Computed values

rutile SnO2 [No. 136], (001) facet, 9.7 Å thick by optB86b-vdW => ionisation energy 6.69 eV [measured: SnO2 (P42/mnm): ionisation energy = 7.9 eV]
rhombohedral ordered GaP0.5As0.5 [No. 160], (11-20) facet, 9.7 Å thick by HSE06+D3(BJ)-ATM => ionisation energy 5.53 eV
cinnabar-type HgSe [P3121], (10-10) surface, 13.5 Å film by DFT (PBEsol) => ionisation energy 5.63 eV [measured: HgSe (F-43m): ionisation energy = 5.8 eV (photoelectric threshold)]
orthorhombic Ba3P4 [No. 43], (010) facet, 9.2 Å thick by DFT (PBE) => ionisation energy 2.76 eV
argutite (GeO2), (100) facet, 13.3 Å thick by PBE+D3(BJ) => ionisation energy 8.29 eV
tetragonal ordered In0.6Ga0.4As [No. 119], (100) facet, 6.4 Å thick by DFT-LDA => ionisation energy 4.96 eV
SnF2 [P41212], (001) surface, 10.6 Å film by DFT (PBEsol) => ionisation energy 5.64 eV
half-Heusler TiPtGe, (110) facet, 8.4 Å thick by DFT (PBEsol) => ionisation energy 4.29 eV
monoclinic ordered GaAs0.8Sb0.2 [No. 8], (010) facet, 8.3 Å thick by DFT (PBE) => ionisation energy 4.88 eV
orthorhombic Sb2O3 [No. 56], (001) facet, 10.8 Å thick by DFT (PBE) => ionisation energy 4.97 eV
orthorhombic AlSc2N3 [No. 71], (001) facet, 13.9 Å thick by revPBE => ionisation energy 2.83 eV
rhombohedral Al4P2AsSb [No. 160], (11-20) facet, 4.1 Å thick by PBEsol+D3(BJ) => ionisation energy 5.64 eV
SnPtSSe3, 2D form by HSE03 (remark: doubtful) => ionisation energy 6.06 eV
chalcopyrite AgGaSe2, (110) facet, 6.3 Å thick by HSE06@PBE => ionisation energy 6.41 eV
rhombohedral CaCN2 [No. 166], (11-20) facet, 7.4 Å thick by r2SCAN meta-GGA => ionisation energy 4.72 eV
monoclinic Sn3S2Se4 [No. 12], 2D form, layer count 1 by DFT (PBE) => ionisation energy 6.21 eV
rhombohedral Pt3SSe5 [No. 146], 2D form, 2-layer slab by r2SCAN+rVV10 (remark: doubtful) => ionisation energy 5.34 eV
BiSb3Se3Te3, neutral Se vacancy (next to 1 Bi and 5 Sb) in a sheet, 20-atom cell by HSE06 hybrid DFT (remark: doubtful) => ionisation energy 4.45 eV
SnSSe, 2D form by DFT (PBEsol) => ionisation energy 6.23 eV
rhombohedral GeBi2SeTe3 [No. 160], 2D form, layer count 1 by rev-vdW-DF2 (remark: doubtful) => ionisation energy 4.75 eV
monoclinic InGa2AlP4 [No. 8], (010) facet, 9.8 Å thick by DFT (PBEsol) => ionisation energy 5.45 eV
monoclinic ordered Zr0.5Ti0.5O2 [No. 12], (100) facet, 5.1 Å thick by PBE+U => ionisation energy 5.48 eV
ordered Mo0.75W0.25S2, 2D form by optB86b-vdW => ionisation energy 6.06 eV
Hg2Zn2Se2TeS [R3m], (11-20) surface, 8.6 Å film by DFT-LDA => ionisation energy 5.63 eV
trigonal In2GaPAs2 [No. 156], (11-20) facet, 4.2 Å thick by HSE06 hybrid DFT => ionisation energy 5.63 eV
ordered GeS1.5Se0.5, Te substituting for S (Te_{S}) (site 2 of 3) in a sheet, 1 out of 18 by DFT-LDA (remark: doubtful) => ionisation energy 5.90 eV
MgP2SnS6, Si substituting for P in a sheet, 1 in 6 by HSE06 hybrid DFT => ionisation energy 5.96 eV
3R-MoS2 [No. 160], 2D form, layer count 1 by DFT-LDA => ionisation energy 6.16 eV [measured: MoS2 (2H monolayer, P63/mmc): ionisation energy = 6.02 eV (monolayer, UPS)]
trigonal ordered Ga0.75Al0.25As [No. 156], (11-20) facet, 10.0 Å thick by WC => ionisation energy 5.16 eV
orthorhombic ordered Si0.5Ge0.5 [No. 51], (001) facet, hydrogen-terminated film, 22.2 Å thick by HSEsol => ionisation energy 4.92 eV
wurtzite AlSb [No. 186], (11-20) facet, 6.5 Å thick by HSE06@PBE => ionisation energy 5.40 eV [measured: AlSb (F-43m): ionisation energy = 5.2 eV]
B2NP [R3m], (11-20) surface, 8.7 Å film by DFT (PBE) => ionisation energy 4.85 eV